r2SCAN meta-GGA gives tetragonal Nb1 Ru2 Ti1 [P4/mmm, no. 123] a formation enthalpy of -0.53 eV/atom.
HSEsol predicts that tetragonal Al1 N4 Sc3 [I4/mmm, no. 139] (ε_biax = -1% in the (001) plane) has a theoretical VBM–CBM gap of 1.30 eV.
r2SCAN meta-GGA predicts that Cu2ZnSnSe4 [I-42m] (+2% biaxial strain in the (110) plane, other dimensions held) (remark: without LO-TO splitting) has a highest Γ-point phonon frequency of 217 cm⁻¹. When unstrained Cu2ZnSnSe4 (I-4) is measured, the highest zone-centre phonon is 236 cm⁻¹ (powder, Raman).
PET-MAD-S 1.6 (machine-learned potential) gives hexagonal close-packed Ru (-1% uniaxial deformation along [1-100]) a strain-induced change in total energy of 1.715 meV atom⁻¹ and a uniaxial stress (tension positive) of -4.050 GPa.